DFT results

PET-MAD-S 1.6 (machine-learned potential) run on tetragonal AgAl2AsTe2 (space group #119) finished: wavenumber of the lowest-lying optical phonon at the Brillouin zone centre (negative if imaginary) = 39.80 cm⁻¹, lattice thermal conductivity at 300 K, averaged over x, y and z = 3.114 W/m·K, κ_lat ⊥ c at 300 K = 3.840 W/m·K, mean phonon thermal conductivity κph at 300 K, excluding phonon-isotope scattering = 3.144 W/m·K
SevenNet-0 (machine-learned potential) run on tetragonal ordered In0.25Ga0.5Al0.25P (space group #115) finished: volume per atom = 22 A^3/atom
PET-OMat-S (machine-learned potential) run on monoclinic ordered Sc2Hf0.5Ti0.5Ir3 (space group #12), +1% equibiaxial strain in (100) finished: strain-induced change in total energy = 2.837 meV atom⁻¹, average in-plane stress (tensile positive) = 2.669 GPa
DFT-PBEsol run on hexagonal NaCaLuH6 (space group #174) finished: theoretical lowest direct bandgap = 3.483 eV
DFT-r2SCAN run on rhombohedral ordered Rb0.8K0.2H (space group #166), -1% equibiaxial strain in (0001) finished: static dielectric constant κ = 7
DFT-r2SCAN run on RbOsF6 (space group R-3m) finished: wavenumber of the lowest-lying optical phonon at the Brillouin zone centre (negative if imaginary) = -42.97 cm⁻¹
MACE-MPA-0 (machine-learned potential) run on Li2TaNbO6 (space group Imm2) (remark: without LO-TO splitting) finished: highest Γ-point phonon frequency = 910 cm⁻¹
DFT-HSE06 run on rhombohedral InB4N2As3 (space group #160) finished: theoretical energy band gap = 0.0 eV
rVV10 run on BiAsSe3 (space group R3m), at 3 GPa finished: volume per atom = 25 A^3/atom
DFT-HSE06 run on monoclinic KAgZn3SO3 (space group #8) finished: ω_max(Γ) of the simulation cell = 636.6 cm⁻¹
rVV10 run on monoclinic CoBr3 (space group #12) finished: theoretical energy band gap = 0.7 eV
DFT-r2SCAN run on BaHgSe2 (space group Amm2), +2% uniaxial strain along [100] finished: wavenumber of the lowest-lying optical phonon at the Brillouin zone centre (negative if imaginary) = 24.59 cm⁻¹, mean clamped-ion dielectric constant = 6.753, orientationally averaged refractive index in the long-wavelength limit = 2.599
rev-vdW-DF2 run on hexagonal BN (space group #187), ε_[1-100] = -1.5%, uniaxial finished: theoretical lowest direct bandgap = 4.441 eV; vs experiment: BN (hexagonal (h-BN), P63/mmc): smallest direct gap 6.4 eV (film, 300 K, photocurrent spectroscopy)
optB86b-vdW run on Pb3ZnSe4 (space group Amm2) finished: theoretical lowest direct bandgap = 0.482 eV
DFT-HSE06 run on La3PSe2 (space group C2/m) finished: D(E) averaged from about 0.4 eV below to about 0.4 eV above EF = 0.374 states/eV per atom
HISS run on orthorhombic Zr2MgIn (space group #47) finished: D(E) averaged from about 0.2 eV below to about 0.2 eV above EF = 0.537 states/eV per atom, average band velocity magnitude at EF = 4.385 10⁵ m/s, arithmetic mean of the Voigt and Reuss shear moduli = 46.63 GPa, Young's modulus E in the Hill approximation = 119.1 GPa, ν_VRH = 0.277, aggregate compressional wave velocity VP = 4.974 km/s